{"compound": "NbC", "space_group": "Immm", "method": "PBEsol", "mean atomic volume [Å³/atom]": 11.0, "observed": "NbC (Fm-3m): volume 11.16 Å³/atom (diffraction)"}
{"compound": "BiSb₃S₄Br₄", "space_group": "Pm", "method": "PBE+D4", "remark": "doubtful: it includes the strain energy of another functional's geometry", "enthalpy of mixing ΔH_mix from the Pnma end members SbSBr and BiSBr [meV per atom]": 0.88}
{"compound": "LuNbO4", "space_group": "Cmmm", "method": "MACE-MPA-0 (machine-learned potential)", "mean atomic volume [Å³/atom]": 13.1}
{"compound": "Ga₃As₂Sb", "space_group": "C2", "system": "(100) slab, thickness t = 12.4 Å", "method": "PBEsol", "ionization energy [eV]": 4.74}
{"compound": "Cd₂PCl", "space_group": "P3m1", "system": "sheet, thickness 1 layer", "method": "PBE+D3(BJ)", "formation energy from the elements [eV per atom]": -0.26}
{"compound": "Ga₃P₂As", "space_group": "P3m1", "system": "(112̄0) slab, thickness t = 7.9 Å", "method": "PBEsol", "calculated band gap [eV]": 1.15}
{"compound": "HfTa₃C₄", "space_group": "R3̄m", "system": "neutral H interstitial defect (Hᵢ), biaxial ε∥ = +3% on (111), 32 atoms/cell", "method": "PBE", "maximum host-atom displacement Δr_max [Å]": 0.185}
{"compound": "InGaSe₂", "space_group": "P6₃mc", "system": "sheet, N = 4 layers", "method": "GLLB-SC", "effective mass of electrons [m0]": 0.16}